Calculated properties

Calculations on Sr₃Zr₂TiO₉ (Cmmm) (+2.25% shear, axes [010] and [100]) with AM05 yield a hole eff. mass (directional harmonic avg.) of 1.380 m_0.

With DFT-PBEsol, we obtain for GaIn5N6 (P3m1) (-2.4% uniaxial strain along [0001]) an average Poisson strain of 0.710 %.

Calculations on Sr₂Zr₇O₁₆ (R3̄) with MACE-MPA-0 (machine-learned potential) yield a heat of formation of -3.48 eV per atom.

With DFT-PBEsol, we obtain for RuNi₂Si₆ (P3̄m1) a cell volume per atom of 13.6 Å^3/atom.

With DFT-PBEsol, we obtain for In₃AlGa₂N₆ (P31m) (-3% uniaxial deformation along [0001]) an average Poisson strain of 0.863 %.

Calculations on ordered Hf₀.₂₅Zr₀.₇₅O₂ (P4̄m2) with DFT-PBE yield a cell volume per atom of 11.5 Å^3/atom.

Calculations on TaZrCN (P3m1) (+1.2% uniaxial strain along [1-100]) with PET-OMat-S (machine-learned potential) yield a cell volume per atom of 12.1 Å^3/atom.

With DFT-PBEsol, we obtain for MnBO₃ (R3̄c) a cell volume per atom of 8.9 Å^3/atom.

With DFT-PBE, we obtain for YScB₂O₆ (R3̄) (+3% biaxial (0001) strain at constant perpendicular cell length) a me* of 1.91 m_0.

With DFT-PBEsol, we obtain for Ga₂AlPAs₂ (Imm2) a heat of formation of -0.38 eV per atom.

With optB88-vdW, we obtain for Nb₅C₆ (P6₃/mcm) a density of electronic states g(E) within roughly 0.4 eV on either side of the Fermi level of 0.327 states/eV per atom.

Calculations on LaCeH6 (R-3m) with WC yield a net magnetic moment μ of 0.13 μ_B/atom.

Calculations on rutile NbO₂ with DFT-PBEsol yield a cell volume per atom of 11.6 Å^3/atom. In the lab, NbO2 (I41/a) shows a volume of 11.69 Å³/atom (diffraction).

With PBE+D3, we obtain for Cs₃HI₂ (P4/mmm) a heat of formation of -1.19 eV per atom.

Calculations on TiBrCl (P4/nmm) with DFT (LDA) yield a net magnetic moment μ of 0.67 μ_B/atom.

With DFT-PBE, we obtain for LaGaO3 (Imma) (+0.75% uniaxial strain along [001]) a total energy per atom referenced to zero strain of 0.470 meV per atom and a uniaxial normal stress (compression negative) of 1.798 GPa.

Calculations on Pb₃Ge₅ (P3m1) with DFT (r2SCAN) yield a density of electronic states g(E) within roughly 0.2 eV on either side of the Fermi level of 0.322 states/eV per atom.

Calculations on 2H-MoTe₂ (P6₃/mmc) with HSE06@PBE yield a theoretical min. direct gap of 1.407 eV. When it is measured, the smallest direct gap is 1.03 eV (room-temperature photoluminescence).

With DFT (LDA), we obtain for rock-salt MnS (keeping the CdS lattice) a density of electronic states g(E) within roughly 0.2 eV on either side of the Fermi level of 0.239 states/eV per atom, a mean carrier speed at the Fermi energy of 3.306 10⁵ m/s, a spin polarization near EF of 25.78 % and a maximum spin magnetic moment on a single atom of 4.812 μB. Experimentally, unstrained MnS (α, Fm-3m) has an ordered moment of 5 μB (for Mn, 4.2 K).

Calculations on Cs₂LiScCl₆ (R3̄m) (+2.4% equibiaxial strain in (101̄0)) with DFT-PBEsol yield a cell volume per atom of 27.6 Å^3/atom. In the lab, unstrained Cs2LiScCl6 (R-3m) shows a volume of 27.66 Å³/atom (diffraction).

With PET-MAD-S 1.6 (machine-learned potential), we obtain for TiNF (F4̄3m) a cell volume per atom of 9.8 Å^3/atom.

With DFT-PBE, we obtain for sperrylite (PtAs₂) a bulk modulus B0 of 136 GPa. Experiment gives it a bulk modulus of 224 GPa (cubic pyrite, powder, synchrotron X-ray diffraction in diamond anvil cell).

With DFT-PBEsol, we obtain for GeTe (P6₃mc) an E − E_rocksalt of 176.5 meV per atom.

With PET-OMat-S (machine-learned potential), we obtain for La2CoHfO6 (P4/mmm) a lowest Γ-point phonon frequency excluding acoustic modes (imaginary reported as negative) of -103.4 cm⁻¹.

Calculations on ZB InP with LAK yield a theoretical min. direct gap of 1.347 eV. Experimentally, it has a band gap of 1.35 eV (300 K).

With DFT (r2SCAN), we obtain for PrTiO₂S (P4/mmm) (remark: not the ground state) a net magnetic moment μ of 0.49 μ_B/atom.

With PET-MAD-S 1.6 (machine-learned potential), we obtain for Ag₃SCl (R3) a heat of formation of -0.32 eV per atom.

With DFT (LDA), we obtain for Mg2AuAg (Fm-3m) (+3% biaxial strain in the (111) plane) a density of electronic states g(E) within roughly 0.2 eV on either side of the Fermi level of 0.270 states/eV per atom, a mean carrier speed at the Fermi energy of 12.60 10⁵ m/s and a ⟨σ∥⟩ (tension positive) of 5.148 GPa.

Calculations on an ultrathin sheet of MoS₂ (in-plane εxx = εyy = -1%) with MACE-MPA-0+D3(BJ) (machine-learned potential) yield a total energy per atom referenced to zero strain of 2.875 meV per atom and a mean normal membrane stress (tension positive) of -1.541 N/m.

With PET-OMat-S (machine-learned potential), we obtain for LuScO₃ (R3m) (+1.5% uniaxial deformation along [0001]) (remark: without LO-TO splitting) an ω_max(Γ) of 593 cm⁻¹.

With PET-OMAD-S+D3(BJ) (machine-learned potential), we obtain for ordered Hf₀.₂₅Ti₀.₇₅O₂ (P2) (+3% equibiaxial strain in (001)) a cell volume per atom of 10.8 Å^3/atom.

Calculations on ordered In₀.₂₅Ga₀.₇₅N (P3m1) with TPSS yield a theoretical min. direct gap of 0.516 eV. Measurements on In0.25Ga0.75N (alloy, wurtzite, P63mc) find a band gap of 2.71 eV (film, spectroscopic ellipsometry).